Calculated properties

Within r²SCAN+U, Cu2Ti5O11 in C2/m is found to have a V/N of 12.7 Å3/atom.
Within HSEsol, Cs12TiSn3Te12 in P1 is found to have a V/N of 45.4 Å3/atom.
La3GeTe2 in C2/m was studied in r²SCAN+rVV10, where its V/N equals 32.9 Å3/atom.
Measurements on Re2Cd2O7 (Fd-3m) find a volume of 12.13 Å³/atom (diffraction). Within r²SCAN+rVV10, pyrochlore Re2Cd2O7 is found to have a V/N of 12.1 Å3/atom.
Within r²SCAN+rVV10, In2CuAgTe4 in I-42m is found to have a V/N of 31.6 Å3/atom.
Within r²SCAN+rVV10, PdPt4Te8 in P-3m1 is found to have a V/N of 24.9 Å3/atom.
Within LAK, Al3Be12Mg12Si22P47 in P1 is found to have a V/N of 19.1 Å3/atom.
Al8Ni9Si8 in F-43m was studied in DFT-r2SCAN, where its V/N equals 13.3 Å3/atom.